PBEsol+D3 gives BiSb<sub>3</sub>SeTe<sub>5</sub> (Cm, monoclinic) (remark: doubtful: the gap is so narrow that the bands may be crossed or inverted) a calculated smallest direct gap of 0.145 eV.
PET-MAD-S 1.6+D3(BJ) (machine-learned potential) gives CrS<sub>2</sub>Se<sub>2</sub>W (P3m1, trigonal) (-2% isotropic strain within the (0001) plane) an energy relative to the unstrained cell of 11.71 meV/atom and a mean in-plane stress, positive in tension of -5.218 GPa.
rSCAN predicts that rocksalt SY (Fm-3m, cubic) has a density of states within about 0.2 eV of the Fermi level of 0.444 states/eV per atom and a mean Fermi velocity of 8.953 10⁵ m/s.
DFT (r2SCAN) predicts that cotunnite (Cl<sub>2</sub>Pb) (+0.75% isotropic strain within the (010) plane) has a lattice constant a of 7.717 Å, a lattice constant b of 4.517 Å, a lattice constant c of 9.232 Å, a density of 5.740 g/cm³, a mean distance to the nearest neighbour of 2.855 Å and a shortest distance from Cl to its first shell of neighbours of 2.834 Å. Experimentally, Cl2Pb (Pnma) has a = 7.605 Å (compiled crystal data, on the paper's own axes). Experimentally, unstrained Cl2Pb (cotunnite, Pnma) has a density of 5.8 g/cm³.
BLYP predicts that BaSrHf2O6 (Imm2) has a volume of 14.8 Å³ per atom.
DFT (PBEsol) predicts that wurtzite OZn (uniaxial strain ε = +0.75% along [11-20]) has a volume of 11.8 Å³ per atom. As measured, unstrained OZn (P63mc) has a volume of 11.80 Å³/atom (diffraction).
DFT (PBEsol) predicts that rorisite (CaClF) (P4/nmm, tetragonal) (remark: without LO-TO splitting) has a highest zone-center phonon of 339 cm⁻¹.
rigid-ion Morse (force field) gives ZrO2 (P42/nmc) (-3.6% biaxial strain in the (110) plane) (remark: doubtful) a volume of 10.4 Å³ per atom. When unstrained ZrO2 (P42/nmc) is measured, the volume is 11.16 Å³/atom (diffraction).